[MACE-MPA-0 (machine-learned potential)] MgCdZn2O4 (magnesium cadmium zinc oxide) (Cm, No. 8): bulk modulus = 107 GPa
[TPSS] HfPtS4 (P2/m), +1.6% uniaxial strain along [001]: hole mass (harmonic mean over directions) = 0.635 m_e
[GGA-PBEsol] VNb3C2N2 (R3m, No. 160), on the lattice of Hf3VC2N2: calculated band gap = 0.0 eV
[GGA-PBE] TaSnSe4 (tantalum tin selenide), nanosheet, -3% uniaxial strain along a shortest lattice vector: density of states within about 0.2 eV of the Fermi level = 0.376 states/eV per atom, energy relative to the unstrained cell = 5.751 meV/atom, uniaxial stress, positive in tension = -1.500 N/m
[r²SCAN] Nb (Im-3m, No. 229): bulk modulus = 172 GPa [experimental value: bulk modulus 175.7 GPa (isothermal, diamond anvil cell XRD)]
[GGA-PBE] BaPd2As2 (I4/mmm), started as C2/m (remark: doubtful: it includes the strain energy of another functional's geometry): energy relative to the P4/mmm structure = -9.96 meV/atom
[GGA-PBEsol] cubic FeLaO3 (Pm-3m, No. 221): net moment = 0.7 μB per atom [experimental value: FeLaO3 (orthorhombic perovskite, Pnma): saturation moment per atom 0.0088 μB (single crystal, in a saturating field, weak ferromagnetic moment of canted antiferromagnet)]
[MACE-MPA-0 (machine-learned potential)] Heusler AlNi2Ti: energy of formation = -0.6 eV per atom
[GGA-PBEsol] MgGeZnO3 (P3m1): density = 4.448 g/cm³, mean distance to the nearest neighbour = 2.002 Å, lattice constant a = 3.266 Å, lattice constant c = 16.99 Å, mean distance from the Ge site to its 4 nearest neighbours = 2.214 Å
[LDA] V2TaNbO8 (C2/m), -1.5% biaxial strain in the (100) plane: net moment = 0.3 μB per atom
[optB88-vdW] PtMn (P4/mmm), -0.5% biaxial strain in the (110) plane (remark: not the ground state): volume = 15 Å³ per atom [experimental value: unstrained PtMn (P4/mmm): volume 13.79 Å³/atom (diffraction)]
[r²SCAN] InP (indium phosphide) (I4/mcm, No. 140): volume = 21 Å³ per atom [experimental value: InP (F-43m): volume 25.03 Å³/atom (diffraction)]
[r²SCAN] SrZrSe3 (strontium zirconium selenide) (P6_3/mmc, No. 194), at 2 GPa: volume = 27 Å³ per atom
[GGA-PBE] cubic TaYBa2O6: calculated smallest direct gap = 3.398 eV [experimental value: band gap 4.6 eV (powder, diffuse reflectance)]
[r²SCAN] Pb3ZrSn2O9 (lead zirconium tin oxide) (Pmm2, No. 25): lattice constant a = 4.107 Å, lattice constant b = 12.28 Å, lattice constant c = 4.172 Å, density = 8.636 g/cm³, mean distance to the nearest neighbour = 2.132 Å, shortest distance from O to its first shell of neighbours = 1.975 Å
[AM05] RbMoRuAs2 (I-4m2), +2.4% uniaxial strain along [110], other dimensions held: density of states within about 0.2 eV of the Fermi level = 0.644 states/eV per atom
[PBEsol+SOC] TaMo3Se8, sheet: density of states within about 0.2 eV of the Fermi level = 0.413 states/eV per atom
[GGA-PBE] intermetallic RuNi (Pm-3m, No. 221): density = 10.70 g/cm³, mean distance to the nearest neighbour = 2.525 Å, lattice constant a = 2.916 Å, shortest distance from Ru to another atom = 2.525 Å
[MACE-MPA-0 (machine-learned potential)] Ga2GeSiO7 (Cm, No. 8): volume = 11 Å³ per atom
[GGA-PBE] Sr4MgTi3O10 (strontium magnesium titanium oxide) (I4/mmm, No. 139): net moment = 0.0 μB per atom
[PET-MAD-S 1.6 (machine-learned potential)] MoWN2 (molybdenum tungsten nitride) (P-6m2, No. 187), +2.4% biaxial strain in the (10-10) plane: volume = 10 Å³ per atom
[GGA-PBEsol] SnGeSi12 (R3m, No. 160), +0.75% biaxial strain in the (0001) plane: strain normal to the (0001) plane = -0.355 %
[r2SCAN+rVV10] Sn4SSeTe6 (Pm, No. 6) (remark: doubtful: it includes the strain energy of another functional's geometry): energy of formation = -0.2 eV per atom
[PET-OMat-S (machine-learned potential)] Cr2FeRuN (chromium iron ruthenium nitride) (P4/mmm, No. 123), +2% biaxial strain in the (110) plane, other dimensions held: energy relative to the unstrained cell = 12.35 meV/atom, mean in-plane stress, positive in tension = 8.625 GPa